Calculated properties

- Pb2SSe (P4/mmm): revTPSS (remark: doubtful: it includes the strain energy of another functional's geometry) formation energy from the elements -0.54 eV/atom
- ordered TiCl₁.₅Br₁.₅ (Pm): PBE+D3(BJ) formation energy from the elements -1.59 eV/atom
- CoAu3AgCd3 (P4mm): PET-OMat-S (machine-learned potential) (remark: without LO-TO splitting) top zone-centre optical mode 157 cm^-1
- SbB₂P₃ (Cmcm): rev-vdW-DF2 cell volume per atom 18.2 Å^3/atom
- NaSi₂N₃ (Cmc2₁), uniaxial strain ε = -1.6% along [010]: PET-OMAD-S (machine-learned potential) strain energy 2.307 meV atom⁻¹, axial stress under uniaxial loading (tensile positive) -4.358 GPa
- RbLi₂CuS₂ (P6̄m2): SevenNet-0 (machine-learned potential) formation energy from the elements -0.33 eV/atom
- Ti₂NbVO₈ (Cmm2): PBEsol density of electronic states g(E) within roughly 0.4 eV on either side of the Fermi level 0.392 states/eV per atom, spin polarisation near the Fermi level 73.76 %, maximum spin magnetic moment on a single atom 1.147 μB
- Li₂CuTeS₃I (Cm): PBE lattice constant a 8.789 Å, unit-cell edge length b 7.621 Å, crystallographic density Dx 3.667 g/cm3, ⟨dNN⟩ 2.418 Å, conventional-cell β 93.74 °, shortest Li–neighbor distance in the first coordination shell 2.498 Å
- W3MoO12 (Amm2): PBE calculated minimum vertical band gap 0.352 eV
- CsCl-type ruthenium monosilicide, uniaxial strain ε = -3% along [001]: PBEsol crystallographic density Dx 8.808 g/cm3, ⟨dNN⟩ 2.511 Å, shortest Si–neighbor distance in the first coordination shell 2.511 Å, maximum first-shell bond length around silicon 2.511 Å, ⟨ε⊥⟩ 0.693 %; vs measured: unstrained RuSi (β, B2, Pm-3m): density = 8.5 g/cm³
- NbSnS2 (P63/mmc), at 3 GPa: r2SCAN calculated energy band gap 0.00 eV
- Al₃PAsSb (Imm2): BLYP calculated energy band gap 1.09 eV
- Mg₄ZrN₄ (P4̄3m): PBEsol cell volume per atom 13.1 Å^3/atom
- ScCuS₂ (P3m1), under 6 GPa: PBE cell volume per atom 17.3 Å^3/atom; vs measured: ScCuS2 (P3m1) at ambient pressure: volume = 18.40 Å³/atom (diffraction)
- CaMnIrP₂ (I4̄m2): SevenNet-0 (machine-learned potential) bulk modulus B0 123 GPa
- TiNb₂CN₂ (P3m1): SevenNet-l3i5 (machine-learned potential) (remark: without LO-TO splitting) top zone-centre optical mode 605 cm^-1
- ordered ZnS₀.₅Se₀.₅ (P4̄m2), uniaxial strain ε = -1.2% along [001]: LDA strain energy 0.510 meV atom⁻¹, axial stress under uniaxial loading (tensile positive) -0.681 GPa
- Ta₅CrC₃Si₃ (Cm): SevenNet-0 (machine-learned potential) lowest optical phonon frequency at Γ (imaginary shown as negative) 73.61 cm^-1
- Mg3Zn3W2N8 (Pm), -1.5% biaxial strain in the (001) plane: SevenNet-l3i5 (machine-learned potential) cell volume per atom 12.8 Å^3/atom
- HfTiSiGe (Pmm2), under 2 GPa: MACE-MPA-0 (machine-learned potential) (remark: doubtful) cell volume per atom 16.6 Å^3/atom
- Ag₂CuIn (P3m1), under 2.5 GPa: r2SCAN cell volume per atom 17.0 Å^3/atom
- MgZn₅O₆ (R3), +2% (0001) biaxial strain: PBE0@PBE calculated energy band gap 3.67 eV
- Al3As2Sb (P3m1), -3% biaxial strain in the (11-20) plane: PBE lowest optical phonon frequency at Γ (imaginary shown as negative) 47.28 cm^-1
- Zn2NCl (P3m1): vdW-DF-cx elastic tensor component C11 150.7 GPa, elastic tensor component C12 73.86 GPa, elastic tensor component C13 11.54 GPa, elastic tensor component C33 60.73 GPa, elastic tensor component C44 -5.85 GPa
- SnC₃ (P4̄m2): HSE06@PBE calculated energy band gap 1.06 eV
- Sc3BPb (Pm-3m): PBEsol cell volume per atom 19.8 Å^3/atom; vs measured: volume = 19.75 Å³/atom (diffraction)
- YScGaN₃ (P3m1): LDA (remark: without LO-TO splitting) top zone-centre optical mode 625 cm^-1
- Lu₃LaB (Pm3̄m): MACE-MPA-0 (machine-learned potential) G_VRH 32.97 GPa, E_VRH 77.79 GPa, elastic tensor component C11 91.87 GPa, elastic tensor component C12 14.84 GPa, elastic tensor component C44 29.71 GPa, Voigt-Reuss-Hill Poisson ratio ν_VRH 0.180
- Li₂AuAgCd₄ (R3m): PET-OMAD-S (machine-learned potential) formation energy from the elements -0.24 eV/atom
- ThTc₂Si₂ (I4/mmm), -1.6% (001) biaxial strain: optB86b-vdW density of electronic states g(E) within roughly 0.2 eV on either side of the Fermi level 0.992 states/eV per atom, strain energy 3.589 meV atom⁻¹, average in-plane stress (tensile positive) -2.337 GPa
- WMoP₂I₂ (P6̄m2): r2SCAN density of electronic states g(E) within roughly 0.2 eV on either side of the Fermi level 0.683 states/eV per atom
- NbMo (Pm-3m): SevenNet-l3i5 (machine-learned potential) G_VRH 41.56 GPa, E_VRH 117.3 GPa, elastic tensor component C11 283.8 GPa, elastic tensor component C12 187.8 GPa, elastic tensor component C44 37.74 GPa, Voigt-Reuss-Hill Poisson ratio ν_VRH 0.411